First-principles data

Within DFT (PBEsol), a P substitutional on C (PC) (next to 3 Si and 1 Ta) in TaSiC₂ (P3m1) (doped with 5.56% phosphorus) is found to have a unit-cell parameter a of 3.215 Å, a unit-cell edge length c of 5.566 Å, an average bond length at the dopant site (4 nearest neighbors) of 2.301 Å and a relative change in volume per atom of 2.165 %.
Within DFT (PBEsol), GaAlB3N5 (R3m) is found to have an E_form of -0.89 eV atom⁻¹.
A N substitutional on O (NO) (site 5 of 5) in silicon(IV) oxide (C2) (on 1 of 24 sublattice sites) was studied in WC, where its net spin magnetisation per cell equals 1 Bohr magnetons and its maximum site-projected spin moment equals 0.701 Bohr magnetons.
A neutral Ge interstitial in GeSi7 (R3) (32-atom cell) was studied in DFT (LDA), where its density of electronic states g(E) within roughly 0.4 eV on either side of the Fermi level equals 0.235 states/eV per atom.
Within DFT (LDA), AlScY₂O₆(112̄0) (R3̄) (10.9 Å thick layer) (remark: doubtful: it includes the strain energy of another functional's geometry) is found to have a γ_surf of 1.50 J/m².
orthorhombic nickel monogermanide(010) (Pnma) (5.2 Å thick layer) was studied in DFT (r2SCAN), where its vacuum work function equals 4.55 eV.
AlCrNbC(112̄0) (P6̄m2) (7.4 Å thick layer) was studied in DFT (PBEsol) (remark: doubtful), where its mean nearest-neighbor separation equals 2.159 Å, its film thickness measured between the outermost atomic centers equals 5.983 Å and its minimum nearest-neighbour distance equals 1.897 Å.
Within optB86b-vdW, the (110) surface of NiO (Fm-3m) (7.4 Å film) (remark: not the ground state; doubtful) is found to have a magnetic moment per atom of 0.38 Bohr magnetons per atom.
cubic boron monophosphide(110) (9.6 Å thick layer) was studied in DFT (PBE), where its mean nearest-neighbor separation equals 1.933 Å, its film thickness measured between the outermost atomic centers equals 8.305 Å and its minimum nearest-neighbour distance equals 1.894 Å.
Within DFT (PBE), the (11-20) surface of wurtzite AlN (P63mc) (4.7 Å film) is found to have a mean nearest-neighbor separation of 1.833 Å, a film thickness measured between the outermost atomic centers of 3.126 Å and a minimum nearest-neighbour distance of 1.802 Å.
cadmium silicon diarsenide(112̄0) (R3m) (6.1 Å thick layer) was studied in PBE+D3(BJ), where its vacuum work function equals 4.89 eV.
In experiments on bulk Ga0.5In0.5As (alloy, F-43m), the band gap is 0.75 eV. Within r2SCAN0, GaInAs₂(112̄0) (P3m1) (6.2 Å thick layer) is found to have a calculated direct band gap of 2.404 eV.
monoclinic zirconium oxide(001) (P2₁/c) (7.8 Å thick layer) was studied in RPBE, where its ionization energy equals 6.71 eV.
Within RPBE, zinc antimonite (P4₂/mbc) is found to have a calculated largest gap near EF of 2.559 eV and a calculated energy separation between the highest filled and lowest empty states of 2.559 eV.
Within DFT (PBE), ZrHf3O8 (Cmmm) is found to have a unit-cell parameter a of 6.905 Å, a b of 6.913 Å, a unit-cell edge length c of 6.489 Å, a crystal density of 8.091 g/cc, a mean nearest-neighbor separation of 2.106 Å and a minimum nearest-neighbour distance of 2.104 Å.
Within DFT (PBEsol), TiTaC₂(110) (P4/mmm) (8.8 Å thick layer) (remark: doubtful: it includes the strain energy of another functional's geometry) is found to have a γ_surf of 1.81 J/m².
Within DFT (PBE), SnSiO₄(010) (Cmmm) (6.4 Å thick layer) is found to have a calculated band-gap energy of 1.65 eV.
Within DFT (PBE), Mg₂BaN₂(110) (P2/m) (5.4 Å thick layer) is found to have a mean nearest-neighbor separation of 2.160 Å, a film thickness measured between the outermost atomic centers of 3.252 Å and a minimum nearest-neighbour distance of 2.010 Å.
Within DFT (PBE), Sc2InGaAl2N6 (Amm2) is found to have a conduction-band effective mass of 0.31 mₑ.
HfZr2N3 (I4/mmm) was studied in DFT (PBE), where its density of electronic states g(E) within roughly 0.4 eV on either side of the Fermi level equals 0.314 states/eV per atom.
Within DFT (PBE), AlCu₃ (Pmmn) is found to have a unit-cell parameter a of 4.237 Å, a b of 5.208 Å, a unit-cell edge length c of 4.522 Å, a crystal density of 7.242 g/cc, a mean nearest-neighbor separation of 2.596 Å and a minimum nearest-neighbour distance of 2.594 Å.
CuCo₄(001) (Immm) (6.1 Å thick layer) was studied in DFT (LDA), where its magnetic moment per atom equals 1.35 Bohr magnetons per atom.
Within PET-OMat-S (machine-learned potential), SnGaAg₆ (P6̄m2) is found to have an E_form of -0.01 eV atom⁻¹.
A neutral In vacancy (VIn) in InAlHgS₂Se₂ (C2) (35-site supercell) was studied in r2SCAN+D3(BJ), where its net spin magnetisation per cell equals 1 Bohr magnetons and its maximum site-projected spin moment equals 0.280 Bohr magnetons.
Within DFT (PBEsol), Zn₅SSe₃Te(010) (Imm2) (8.0 Å thick layer) is found to have a γ_surf of 0.38 J/m².
Within DFT (PBE), CaFCl(112̄0) (P6₃/mmc) (5.9 Å thick layer) is found to have a mean nearest-neighbor separation of 2.381 Å, a film thickness measured between the outermost atomic centers of 4.670 Å and a minimum nearest-neighbour distance of 2.137 Å.
A neutral O vacancy (VO) (site 5 of 5) in In₂GeSiO₇ (Cm) (33-site supercell) was studied in HSE06@PBE, where its calculated largest gap near EF equals 3.252 eV and its calculated energy separation between the highest filled and lowest empty states equals 3.252 eV.
Measurements on FeNi (P4/mmm) find a volume of 11.49 Å³/atom (diffraction). L10 FeNi (P4/mmm) was studied in AM05, where its mean atomic volume equals 10.7 Å³ per atom.
An Al substitutional on Ge (AlGe) (site 2 of 2) in ZrHfGe₂O₈ (I4̄) (on 1 of 4 sublattice sites) was studied in DFT (PBE), where its net spin magnetisation per cell equals 1 Bohr magnetons and its maximum site-projected spin moment equals 0.124 Bohr magnetons.
Within PET-OMat-S (machine-learned potential), Cd₂TeS (P4̄m2) is found to have a mean atomic volume of 31.0 Å³ per atom.
Within rSCAN, a Sb substitutional on Si (SbSi) (next to 4 Co and 6 Ni) in Ni₃CoSi₂ (Pmc2₁) (on 1 of 8 sublattice sites) (remark: doubtful: it includes the strain energy of another functional's geometry) is found to have an energy of substitution of 2.13 eV.
When LiGaS2 (Pna21) is measured, the optical gap is 4.02 eV (at 80 K, from a Tauc plot of absorption, on a single crystal). Within DFT (PBEsol), lithium gallium disulfide(112̄0) (P3m1) (15.2 Å thick layer) is found to have a calculated band-gap energy of 1.35 eV.